Sn4S7Te in R3m by HSE06@PBE => computed minimum direct energy gap 0.846 eV
MgI2, sheet, -1.6% uniaxial strain in its plane, at right angles to a shortest lattice vector by HSE06@PBE => computed minimum direct energy gap 5.058 eV
rhombohedral BTO, ε_[1-100] = -3.6%, uniaxial by GLLB-SC => computed minimum direct energy gap 4.914 eV; vs measured: unstrained BaTiO3 (tetragonal, P4mm): smallest direct gap = 3.13 eV (single crystal, 298 K, from k^2 extrapolation, optical absorption edge)
MgCd<sub>3</sub>S<sub>2</sub>Se<sub>2</sub> in Amm2, No. 38, under biaxial strain of +1.2% in the (010) plane by hybrid DFT (HSE06) => computed minimum direct energy gap 2.138 eV
BaSe in Fm-3m, on the lattice of PbSe by GW (G0W0@PBE) => computed minimum direct energy gap 2.600 eV; vs measured: unstrained BaSe (NaCl type, Fm-3m): smallest direct gap = 3.66 eV (single crystal, 2 K, direct gap at X point)
NaPSeTe in R3m, No. 160 by HSE06@PBE => computed minimum direct energy gap 1.486 eV
S (sulphur) in P3<sub>2</sub>21, No. 154, ε_[1-100] = -1.5%, uniaxial by GW (G0W0@PBE) => computed minimum direct energy gap 3.169 eV
B<sub>2</sub>PN in P-4m2, No. 115, under biaxial strain of -0.8% in the (001) plane by hybrid DFT (HSE06) => computed minimum direct energy gap 1.394 eV
ordered AlP<sub>0.5</sub>As<sub>0.5</sub> in P-4m2, No. 115 by PBE+D4 => computed minimum direct energy gap 1.491 eV
ideal beta-cristobalite GeO2 in Fd-3m by GW (G0W0@PBEsol) => computed minimum direct energy gap 6.093 eV; vs measured: GeO2 (rutile, P42/mnm): band gap = 4.68 eV (10 K, optical absorption)
BaCaTi<sub>2</sub>O<sub>6</sub> in P4/mmm, No. 123, ε_[110] = +1.6%, uniaxial by DFT (PBE) => computed minimum direct energy gap 1.995 eV
ordered Mo<sub>0.5</sub>W<sub>0.5</sub>Te<sub>2</sub> in P-6m2, No. 187 by GW (G0W0@PBE) => computed minimum direct energy gap 1.264 eV
Hf<sub>3</sub>Si<sub>3</sub>N<sub>8</sub> in C2, No. 5, at a pressure of 5 GPa by DFT (PBE) => computed minimum direct energy gap 1.841 eV
InSe, sheet, +2% biaxial strain in its plane by HSE06@PBE => computed minimum direct energy gap 2.682 eV
HfPtS<sub>4</sub> in P2/m, No. 10, +1.5% biaxial strain in (100), no Poisson relaxation by DFT-LDA => computed minimum direct energy gap 0.848 eV
Mo<sub>2</sub>SSe<sub>2</sub>Te in P2<sub>1</sub>/m, No. 11, under biaxial strain of -1.2% in the (001) plane by HSE06@PBE => computed minimum direct energy gap 1.655 eV
pyrargyrite Ag3SbS3 in R3c, -1.6% biaxial strain in the (0001) plane by HSE06@PBE => computed minimum direct energy gap 1.725 eV
2H-germanium, lonsdaleite-type starting structure by DFT (r2SCAN) (remark: doubtful: the gap is so narrow that the bands may be crossed or inverted) => computed minimum direct energy gap 0.096 eV
Hf<sub>2</sub>PtNiGe<sub>2</sub> in P-4m2, No. 115, +2% biaxial strain in (001), no Poisson relaxation by r2SCAN0 => computed minimum direct energy gap 1.666 eV
ordered Si<sub>0.25</sub>Ge<sub>0.75</sub> in P-4m2, No. 115, under biaxial strain of +1.2% in the (001) plane by hybrid DFT (HSE06) => computed minimum direct energy gap 1.076 eV
SrHfSi3O9 in P-6c2, on the lattice of BaHfSi3O9 by DFT-LDA => computed minimum direct energy gap 4.532 eV
Mg<sub>2</sub>PbGeO<sub>4</sub> in Cm, No. 8 by HSE06@PBE => computed minimum direct energy gap 2.621 eV
Ag<sub>2</sub>CeAs<sub>2</sub> in P-3m1, No. 164 by DFT (PBEsol) => computed minimum direct energy gap 0.485 eV
LaScAl<sub>2</sub>O<sub>6</sub> in R32, No. 155 by hybrid DFT (HSE06) => computed minimum direct energy gap 5.702 eV